## monoclinic Co2Ni2SiGe3 (space group Pm, #6), -1% uniaxial strain parallel to [010]
DFT-PBEsol results
longest center-to-vertex distance in the Ni coordination polyhedron: 2.821 Å
mean strain normal to the load axis: 0.416 %

## rock-salt potassium bromide
GW (G₀W₀@PBE) results
calculated minimum direct energy gap: 6.834 eV
measured: band gap 7.3 eV (300 K)

## cubic NiLiF3 (space group Pm-3m, #221)
DFT-PBEsol results
remark: doubtful
average volume per atom: 11 Å³/atom

## tetragonal FeCl2 (ferrous chloride) (space group P4_2/mnm, #136)
AM05 results
remark: not the ground state; without LO-TO splitting
top zone-centre optical mode: 300 cm-1

## orthorhombic Se (selenium) (space group Pmc2_1, #26), at a pressure of 1.5 GPa
DFT (LDA) results
density of states at the Fermi level: 0.482 states/eV per atom

## orthorhombic Ga2AlP3 (space group Cmc2_1, #36), Cmc21 configuration, 56% heteroatomic pairs
MACE-MPA-0 (machine-learned potential) results
relative energy taking the Cmc21 atomic ordering with 44% unlike-species pairs as zero: 0.144 meV per atom

## trigonal Cd2ZnSe3 (space group P3m1, #156)
DFT (LDA) results
calculated minimum direct energy gap: 0.296 eV
measured: Cd2ZnSe3 (alloy, P63mc): band gap 1.99 eV (295 K, photoluminescence)

## ε-indium monoselenide
PBE0 results
calculated minimum direct energy gap: 1.641 eV
measured: band gap 1.31 eV (4 K, near-band-edge photoluminescence peak)

## orthorhombic In2GaAlAs4 (space group Pmm2, #25), [100]–[001] shear strain: +1.2%
DFT (LDA) results
strain energy per atom: 0.499 meV per atom
shear stress: 0.535 GPa

## In2GaAlO6 (space group R3), -3% uniaxial strain along [11-20]
DFT-PBEsol results
average volume per atom: 11 Å³/atom

## monoclinic Ta2W2CN (space group P2/m, #10)
MACE-MPA-0 (machine-learned potential) results
shear modulus (VRH average): 91.90 GPa
Young's modulus E in the Hill approximation: 248.3 GPa
νH: 0.351
polycrystalline longitudinal sound velocity: 4.971 km/s
speed of sound (shear waves, polycrystal): 2.383 km/s
Debye temperature from elastic constants: 340.0 K

## β-silicon nitride, +3.6% uniaxial strain parallel to [1-100]
DFT-PBE results
lowest ω_opt(Γ) (< 0 if imaginary): 177.2 cm-1
average high-frequency dielectric constant: 4.316
zero-frequency electronic refractive index (directional average): 2.078
measured: Si3N4 (β, P63/m): refractive index 2.05 (at 589 nm, least principal value, depends strongly on additives or impurities); unstrained Si3N4 (P63/m): electronic permittivity 4

## vacancy-ordered double perovskite cesium hexachloroplatinate, +1% strain along the [111] axis, no transverse cell relaxation
DFT-PBEsol results
mh* (harmonic average over directions): 3.321 m0
strain energy per atom: 0.068 meV per atom
uniaxial tensile stress (negative in compression): 0.212 GPa

## CsLaFeTaO6 (space group F-43m)
DFT-PBEsol results
highest spin moment of any atom: 3.786 μ_B

## hexagonal BeLa2As2Te (space group P-6m2, #187)
DFT-HSE06 results
calculated minimum direct energy gap: 2.184 eV

## rhombohedral CdGeBr6 (space group R3, #146)
PET-OMAD-S+D3(BJ) (machine-learned potential) results
C44: 7.69 GPa
νH: 0.274

## SiO2 (space group I41/amd)
DFT-r2SCAN results
ΔE (vs. P41212 phase): 205.1 meV per atom

## collinsite (Ca2MgH4P2O10), +2% equibiaxial strain in (001)
vdW-DF-C09 results
calculated Eg: 5.4 eV

## Fe2Ni5 (space group R-3m), +0.75% biaxial strain in the (11-20) plane
EAM (force field) results
strain energy per atom: 1.432 meV per atom
mean in-plane stress σ∥ (positive = tensile): 2.750 GPa

## Ru5Pt3 (space group P-6m2), +2.4% biaxial strain in the (0001) plane
PBEsol+SOC results
density of states N(E) averaged over approximately EF ± 0.2 eV: 1.159 states/eV per atom

## LiLa2RuO6 (space group P21/c), -1.5% biaxial strain in the (100) plane
DFT-PBE results
remark: not the ground state
longest center-to-vertex distance in the Ru coordination polyhedron: 1.972 Å
(100) out-of-plane strain: 1.101 %

## CO2 (space group P3221), at 7.5 GPa
DFT-PBEsol results
lowest ω_opt(Γ) (< 0 if imaginary): 209.8 cm-1
average high-frequency dielectric constant: 3.498

## rhombohedral LaScB2O6 (space group R-3, #148), +1.5% strain along the [11-20] axis, no transverse cell relaxation
DFT-r2SCAN results
remark: doubtful
mh* (harmonic average over directions): 1.918 m0

## rhombohedral SbI3 (space group R-3), +1% biaxial strain in the (0001) plane, other dimensions held
HSE06@PBE results
calculated minimum direct energy gap: 2.580 eV
measured: unstrained SbI3 (R-3): band gap 2.3 eV